Compound	Symmetry	Case	measured	Functional	Remark	Result
monoclinic YSc2GaN4	Pm	Ti at the Sc position (site 2 of 2), site fraction 1/8	-	hybrid DFT (HSE06)	-	calculated largest gap near E_F 2.456 eV; calculated energy gap between occupied and unoccupied states 0.000 eV
orthorhombic Fr2TlTaO4	Imm2	-	-	hybrid DFT (HSE06)	-	calculated largest gap near E_F 4.700 eV; calculated energy gap between occupied and unoccupied states 4.700 eV
tetragonal LiZn2GaO4	I-42m	neutral vacant Zn site, periodic cell with 32 atoms	-	GW (G0W0@r2SCAN)	doubtful	calculated largest gap near E_F 1.729 eV
cubic Li2ZnSi	F-43m	Pb at the Li position (next to 4 Li and 4 Si), site fraction 1/16	-	DFT (r2SCAN)	-	calculated largest gap near E_F 0.268 eV; calculated energy gap between occupied and unoccupied states 0.000 eV
K2NiF4-type Ca2SiO4	-	Sb at the Ca position, site fraction 1/10	-	B3PW91	doubtful: the run may have ended in a false, metastable or unconverged electronic or spin state	calculated largest gap near E_F 3.653 eV; calculated energy gap between occupied and unoccupied states 0.000 eV
InGaSe3	C2/m	-	-	r2SCAN+D3(BJ)	-	calculated largest gap near E_F 1.064 eV; calculated energy gap between occupied and unoccupied states 1.064 eV
β-Li3TaO4	C2/c	Ge substituting for Ta, 1 in 4	undoped Li3TaO4 (C2/c): smallest direct gap = 4.85 eV (diffuse reflectance)	hybrid DFT (HSE06)	-	calculated largest gap near E_F 3.540 eV; calculated energy gap between occupied and unoccupied states 2.095 eV; total magnetization of the cell 1 μ_B; highest spin magnetic moment among all atomic sites 0.480 μ_B
monoclinic Ga4P2AsSb	Pm	neutral vacant Ga site (next to 3 P and 1 Sb), periodic cell with 32 atoms	-	mBEEF	-	calculated largest gap near E_F 0.252 eV; calculated energy gap between occupied and unoccupied states 0.000 eV
triclinic InGaTe3	P1	neutral vacant Te site (next to 2 Ga and 1 In), periodic cell with 30 atoms	-	RS-DDH	-	calculated largest gap near E_F 1.276 eV; calculated energy gap between occupied and unoccupied states 1.276 eV
tetragonal Co2WSi3	P-4m2	-	-	hybrid DFT (HSE06)	-	calculated largest gap near E_F 0.618 eV; calculated energy gap between occupied and unoccupied states 0.618 eV
monoclinic In3Ga3Al2N8	Pm	-	-	r2SCAN+D3(BJ)-ATM	-	calculated largest gap near E_F 1.468 eV; calculated energy gap between occupied and unoccupied states 1.468 eV
delafossite ScCuO2	R-3m	Te at the Cu position, site fraction 1/7	undoped ScCuO2 (3-layer polytype, R-3m): optical gap = 3.88 eV (powder, UV-vis absorption spectra)	DD-PBE0	doubtful: the run may have ended in a false, metastable or unconverged electronic or spin state	calculated largest gap near E_F 2.209 eV; total magnetization of the cell 0.250 μ_B; highest spin magnetic moment among all atomic sites 0.084 μ_B
chalcopyrite CuBS2	-	Pt at the B position, site fraction 1/8	CuBS2 (I-42d): optical gap = 3.61 eV (at an unstated temperature, by diffuse reflectance, on a powder)	hybrid DFT (HSE06)	-	calculated largest gap near E_F 1.536 eV; calculated energy gap between occupied and unoccupied states 0.553 eV; total magnetization of the cell 1 μ_B; highest spin magnetic moment among all atomic sites 0.359 μ_B
trigonal RbFeS2O8	P-3	-	-	HSEsol	not the ground state	calculated largest gap near E_F 3.658 eV; calculated energy gap between occupied and unoccupied states 3.658 eV; highest spin magnetic moment among all atomic sites 4.235 μ_B
MgZn2S2Se	Cm	Te substituting for S (next to 1 Mg and 3 Zn), 1 in 12	-	GW (G0W0@r2SCAN)	-	calculated largest gap near E_F 3.344 eV; calculated energy gap between occupied and unoccupied states 3.344 eV
trigonal Rb2NaRhBr6	P-3m1	neutral vacant Rb site, periodic cell with 30 atoms	-	DFT (r2SCAN)	-	calculated largest gap near E_F 1.704 eV; calculated energy gap between occupied and unoccupied states 0.000 eV
monoclinic In3GaAl3P7	Cm	neutral vacant P site (site 3 of 7), periodic cell with 42 atoms	-	SOGGA	doubtful: the moment doesn't fit the electron count, so bands are partly filled on this k-mesh	calculated largest gap near E_F 0.237 eV; calculated energy gap between occupied and unoccupied states 0.000 eV
orthorhombic BaUSi2O8	Cmcm	Ga at the Si position, site fraction 1/4	-	hybrid DFT (HSE06)	-	calculated largest gap near E_F 2.918 eV; calculated energy gap between occupied and unoccupied states 0.618 eV; total magnetization of the cell 1 μ_B; highest spin magnetic moment among all atomic sites 0.343 μ_B
monoclinic RuAsSe	P21/c	I at the Se position, site fraction 1/12	-	hybrid DFT (HSE06)	-	calculated largest gap near E_F 0.626 eV; calculated energy gap between occupied and unoccupied states 0.000 eV
triclinic NaYP2S6	P-1	neutral vacant P site (site 1 of 2), periodic cell with 40 atoms	-	DFT (LDA)	doubtful	calculated largest gap near E_F 0.750 eV
cubic BaSr7Ti8O24	Pm-3m	Y at the Sr position (site 3 of 3), site fraction 1/7	-	DFT (r2SCAN)	-	calculated largest gap near E_F 2.466 eV; calculated energy gap between occupied and unoccupied states 0.000 eV
fergusonite LaNbO4	-	Y at the La position, site fraction 1/4	undoped LaNbO4 (monoclinic fergusonite, C2/c): band gap = 4.35 eV (powder, UV-vis diffuse reflectance)	DD-RSH-CAM	-	calculated largest gap near E_F 6.360 eV; calculated energy gap between occupied and unoccupied states 6.360 eV
trigonal Na2SnF6	P-31m	-	-	DSH	-	calculated largest gap near E_F 12.37 eV; calculated energy gap between occupied and unoccupied states 12.37 eV
rutile SnO2	-	Se at the O position, with 3.12% selenium	SnO2 (P42/mnm): band gap = 3.5 eV (n-type electrode)	hybrid DFT (HSE06)	-	calculated largest gap near E_F 1.747 eV; calculated energy gap between occupied and unoccupied states 1.747 eV
Ba2BiTaO6	R-3	Cr substituting for Ta, 1 in 4	Ba2BiTaO6 (R-3): band gap = 3.2 eV (film, 40 nm, optical absorption)	hybrid DFT (HSE06)	doubtful	calculated largest gap near E_F 0.917 eV
orthorhombic Ga5Al3AsSb7	Pmm2	Cd at the Al position (site 2 of 3), site fraction 1/6	-	hybrid DFT (HSE06)	-	calculated largest gap near E_F 0.601 eV; calculated energy gap between occupied and unoccupied states 0.000 eV
orthorhombic RbIO2F2	Pca21	neutral vacant F site (3-fold site), periodic cell with 24 atoms	-	DFT-PBEsol	doubtful	calculated largest gap near E_F 1.455 eV
bixbyite In2O3	Ia-3	Fe at the In position (site 1 of 2), site fraction 1/16	undoped In2O3 (Ia-3): band gap = 2.62 eV (single crystal, indirect forbidden, optical absorption)	GW (G0W0@HSE06)	-	calculated largest gap near E_F 2.383 eV; calculated energy gap between occupied and unoccupied states 2.383 eV
Ag3VSe4	P-43m	-	-	r2SCAN+D3(BJ)	-	calculated largest gap near E_F 0.787 eV; calculated energy gap between occupied and unoccupied states 0.787 eV
trigonal PNO	P32	C at the N position, with 16.7% carbon	-	GW (G0W0@r2SCAN)	-	calculated largest gap near E_F 3.428 eV; calculated energy gap between occupied and unoccupied states 2.558 eV
cubic HfV2O7	Pa-3	-	-	hybrid DFT (HSE06)	-	calculated largest gap near E_F 4.144 eV; calculated energy gap between occupied and unoccupied states 4.144 eV
Ca3STe2	P-3m1	neutral Ca interstitial, 24-atom cell	-	r2SCAN50	doubtful: the moment doesn't fit the electron count, so bands are partly filled on this k-mesh	calculated largest gap near E_F 1.900 eV; calculated energy gap between occupied and unoccupied states 0.000 eV; total magnetization of the cell 1 μ_B; highest spin magnetic moment among all atomic sites 0.070 μ_B